Simulation summary

(100)-oriented rock-salt baria surface
functional: r2SCAN+rVV10
ionization potential: 3.2 eV
expt.: BaO (Fm-3m): ionisation energy = 5 eV (photoemission threshold)

rock-salt ScS (Fm-3m)
functional: anisotropic Eliashberg theory in PBEsol
anisotropic Eliashberg Tc: 6.2 K
expt.: superconducting temperature = 4.8 K (by specific heat, on a polycrystal)

Li3H2 (R-3m, no. 166)
functional: r2SCAN+rVV10
volume: 10 Å³ per atom

NaAg3O2 (Ibam, no. 72), wavelength: 355, thickness: 2000, diameter: 50, bias: 3, gap: HSE06, bands: semilocal, hole mobility: 1
functional: a photodiode's simulation (drift-diffusion from r2SCAN and HSE06, with an input set by hand)
remark: with an input set by hand
bandwidth (BW) as a photodiode: 0.95 GHz
QE at 355 nm: 100 %
bandwidth-efficiency product (BEP): 0.95 GHz
saturation photocurrent per unit area: 43.2 A/cm²

ordered AlSb0.5As0.5 (I-42d, no. 122)
functional: r2SCAN+rVV10
D_calc: 4.04 g/cc
formation energy with respect to competing phases: 18 meV atom⁻¹
E_coh: 3.74 eV per atom

Mg2SnGeAs4 (I-4)
functional: DFT-r2SCAN
r2SCAN Boltzmann-transport lattice thermal conductivity κl along the best-conducting direction at room temperature: 13.97 W/mK

(20-25)-oriented Pb4Zr3TeO13 surface (R3m, no. 160)
functional: r2SCAN+rVV10
surface energy γ: 1.2 J/m^2

inverse spinel FeGa2O4 (Imma, no. 74)
functional: Boltzmann equation in the hybrid HSE06
remark: without scattering by spins
ratio of largest to smallest principal lattice thermal conductivity at room temperature from the phonon Boltzmann equation at the HSE06 level: 1.07
lowest directional lattice thermal conductivity at room temperature from the Boltzmann transport equation with HSE06: 20.64 W/mK
directionally averaged HSE06 κL at room temperature: 21.15 W/mK